B2 CoAl (space group Pm-3m); PBEsol; cell length a 2.823 Å; calculated density 6.344 g/cm3; avg. NN distance rNN 2.444 Å; average distance between Co and its 8 nearest neighbours 2.444 Å; vs expt.: a = 2.86 Å, density 6.04 g/cm³
AuGa2 (space group Fm-3m); WC; B0 81 GPa
Zn2SSe (space group P-4m2); PET-OMat-S (machine-learned potential); V/N 21.9 Å³/atom
Ta (space group Im-3m), at 16 GPa; PET-OMAD-S (machine-learned potential); V/N 16.3 Å³/atom; vs expt.: Ta (Im-3m) at ambient pressure: volume 18.01 Å³/atom (diffraction)
Ti2AlN (space group P63/mmc), +2.4% biaxial strain in the (0001) plane; WC; V/N 13.3 Å³/atom
ZrO2 (space group P42/nmc), +1% biaxial strain in the (001) plane; LDA; calculated bandgap 3.74 eV; vs expt.: unstrained ZrO2 (tetragonal, P42/nmc): band gap 5.8 eV
wurtzite ZnS (space group P63mc); HSE06; calculated bandgap 3.56 eV; vs expt.: band gap 3.91 eV (2H, 2 K, gap at Gamma)
AlB2-type MgB2 (space group P6/mmm); PET-OMAD-S (machine-learned potential); VRH shear modulus G 121.8 GPa; Young's modulus (Voigt–Reuss–Hill average) 288.7 GPa; elastic stiffness coefficient c11 442.8 GPa; elastic stiffness coefficient c12 77.42 GPa; elastic stiffness coefficient c13 16.33 GPa; elastic stiffness coefficient c33 305.4 GPa; vs expt.: shear modulus 115.3 GPa (ceramic, resonant ultrasound spectroscopy), Young's modulus 273.5 GPa (ceramic, resonant ultrasound spectroscopy)
sulvanite-type Cu3VSe4; WC; CBM effective mass 1.48 m_0
AuAl2 (space group Fm-3m), on the lattice of PtAl2; PET-OMAD-S (machine-learned potential); VRH shear modulus G 40.13 GPa; Young's modulus (Voigt–Reuss–Hill average) 109.6 GPa; elastic stiffness coefficient c11 171.9 GPa; elastic stiffness coefficient c12 118.7 GPa; elastic stiffness coefficient c44 52.84 GPa; polycrystalline Poisson's ratio ν (Hill average) 0.366
brucite MgH2O2 (space group P-3m1), -0.5% uniaxial strain along [11-20]; PET-OMat-S+D3(BJ) (machine-learned potential); E_strained − E_unstrained 0.109 meV/atom; stress along the uniaxial loading direction (positive for tension) -0.832 GPa
AlBN2 (space group P3m1), -1.5% uniaxial strain along [1-100]; r2SCAN; directional harmonic mean hole mass ⟨1/mh*⟩⁻¹ 0.824 m_0
Zn2SeTe (space group P-4m2); r2SCAN+rVV10; calculated Eg (direct) 1.480 eV; vs expt.: ZnSe0.5Te0.5 (alloy, F-43m): band gap 2.12 eV
B2PSb (space group P-4m2), at 4 GPa; rSCAN; CBM effective mass 0.31 m_0
NiAgIr2 (space group P4/mmm), on the lattice of NiAgCu2; PBEsol; ρλ perpendicular to the c-axis 4.554 10⁻¹⁶ Ω m²; (ρλ)_c 5.074 10⁻¹⁶ Ω m²
Na (space group P63/mmc); r2SCAN; V/N 37.7 Å³/atom; vs expt.: volume 37.81 Å³/atom (5 K, diffraction)